First-principles data

rev-vdW-DF2 predicts that Ge2V2O5 [P-3m1] has a formation energy of -1.7 eV per atom. PBE+U gives Gd2Pd9Ge3 [C2/c] a highest spin magnetic moment among all atomic sites of 6.900 μ_B. GGA-PBE predicts that cubic LaAlO3 [Pm-3m] has an atomic volume of 11 Å3/atom. Measurements on it find a volume of 11.11 Å³/atom (diffraction). r²SCAN gives MgZnO2 [P3m1] ((10-10) biaxial strain, ε = -2%) (remark: without LO-TO splitting) an ω_max(Γ) of 688 cm⁻¹. PET-OMat-S (machine-learned potential) predicts that HfSnS4 [P21/c] has a B_0 of 61 GPa. GGA-PBEsol gives PbFCl-type CaFCl a single-crystal elastic constant C33 of 71.27 GPa, a single-crystal elastic constant C44 of 34.03 GPa, a Poisson's ratio (Voigt–Reuss–Hill average) of 0.286, a polycrystalline longitudinal sound velocity of 5.637 km/s, an aggregate shear-wave velocity V_S of 3.086 km/s and a θ_D from elastic constants of 400.8 K. PET-OMat-S (machine-learned potential) gives SbAuNiSn [P3m1] a VRH shear modulus G of 32.70 GPa, an aggregate Young's modulus Y (VRH) of 87.64 GPa, a single-crystal elastic constant C11 of 129.7 GPa, a single-crystal elastic constant C12 of 67.69 GPa, a single-crystal elastic constant C13 of 68.77 GPa and a single-crystal elastic constant C33 of 155.7 GPa. PET-OMAD-S (machine-learned potential) predicts that karrooite (MgTi2O5) [Cmcm] ((100) biaxial strain, ε = +1%) has an atomic volume of 11 Å3/atom. Measurements on unstrained MgTi2O5 (Cmcm) find a volume of 11.37 Å³/atom (diffraction).